| crystal | symmetry | case | functional | result | experimental value |
|---|---|---|---|---|---|
| NaMoSe2 | P-1 | - | r²SCAN | theoretical least direct gap 0.87 eV | - |
| Ni2CoTeO6 | R-3 | - | r²SCAN | formation energy -1.17 eV/atom | - |
| RbAgCl3 | I4/mmm | - | HSEsol | theoretical band gap 0.00 eV | - |
| Fe2InCrS6 | C2/c | - | r²SCAN | net magnetic moment 0.00 μB/atom | - |
| Fe2WGe | Fm-3m | - | GGA-PBE | volume 12.7 Å³/atom | - |
| Tl2Cd3(CN2)4 | C2/m | - | r2SCAN+rVV10 | volume 15.0 Å³/atom | - |
| AgBa2InO4 | P4/mmm | - | r2SCAN+rVV10 | formation energy -2.11 eV/atom | - |
| LaLuSe2 | R-3m | - | r²SCAN | formation energy -2.03 eV/atom | - |
| VMo2N3 | P-6m2 | - | r²SCAN | net magnetic moment 0.00 μB/atom | - |
| Y4AsP2 | I4/mmm | - | r²SCAN | density 4.53 g/cm³; energy above competing phases 56 meV/atom; cohesive energy 5.26 eV/atom; states at Fermi level 0.37 per eV per atom | - |
| CoAl(BO3)2 | R-3 | - | r²SCAN | formation energy -2.42 eV/atom | - |
| Cs2FeAuCl6 | I4/mmm | - | r2SCAN+rVV10 | volume 27.1 Å³/atom | - |
| Ti5Te3 | P63/mcm | - | GGA-PBE | volume 19.2 Å³/atom | - |
| CoAlSi | P4/nmm | - | r²SCAN | formation energy -0.40 eV/atom | - |
| Fe7InN2 | Fm-3m | - | r²SCAN | density 7.78 g/cm³; energy above competing phases 78 meV/atom; cohesive energy 4.46 eV/atom; states at Fermi level 0.68 per eV per atom | - |
| Li2AlCrO4 | P2/c | - | r2SCAN+U | formation energy -2.72 eV/atom | - |
| RaS·2H2O | P4mm | - | r2SCAN+rVV10 | formation energy -1.41 eV/atom | - |
| CaB2C2 | I4/mcm | - | r²SCAN | volume 10.6 Å³/atom | - |
| MgBe5P4 | P2/m | - | diffusion Monte Carlo on cohesion (with LDA's fixed nodes, against r2SCAN) | correction by diffusion Monte Carlo to the cohesive energy -0.28 eV per atom | - |
| U3O8(OH)2 | P-1 | - | r²SCAN | net magnetic moment 0.00 μB/atom | - |
| La2Co3 | P-3m1 | - | GGA-PBE | density 6.45 g/cm³; energy above competing phases 44 meV/atom; cohesive energy 4.75 eV/atom; states at Fermi level 1.44 per eV per atom | - |
| Sc5NiPb3 | P63/mcm | - | r²SCAN | largest atomic moment 0.26 μB; magnetisation 0.00 T; size of the spin polarisation at Fermi level 0.0 %; lead of parallel spins over the best other order -6 meV per magnetic atom | - |
| K2MnPdCl6 | P21/m | - | r2SCAN+U | volume 24.3 Å³/atom | - |
| NiF3 | P312 | - | r²SCAN | net magnetic moment 0.25 μB/atom | - |
| Na3AuO | Pm-3m | - | r2SCAN+rVV10 | formation energy -0.90 eV/atom | - |
| Cl2·H2O | P21 | - | PBE+D3 | formation energy -0.69 eV/atom | - |
| CsCuNpS3 | Cmcm | - | r²SCAN | net magnetic moment 0.50 μB/atom | - |
| MnO2 | Pa-3 | - | r²SCAN | density 5.67 g/cm³; energy above competing phases 169 meV/atom; cohesive energy 4.81 eV/atom | MnO2 (phase not stated): cohesive energy 4.5 eV per atom; MnO2 (pyrolusite, P42/mnm): density 5.06 g/cm³ (single crystal) |
| YRhTe | Pnma | no spin | GGA-PBE | volume 21.6 Å³/atom | - |
| TaSCl | P63mc | - | r2SCAN+rVV10 | theoretical band gap 0.95 eV | - |
| MgAl2H8 | Cmmm | - | r²SCAN | formation energy -0.10 eV/atom | MgAl2H8 (P-3m1): formation enthalpy -70.6 kJ/mol (powder, 298.15 K, calorimetry) |
| Cs2ThF6 | P-3 | - | GGA-PBEsol | net magnetic moment 0.00 μB/atom | - |